## AgC2N3 (silver dicyanamide) (Pnma)
DFT (PBEsol) results
atomic volume: 15 Å3/atom
observed: volume 14.53 Å³/atom (diffraction)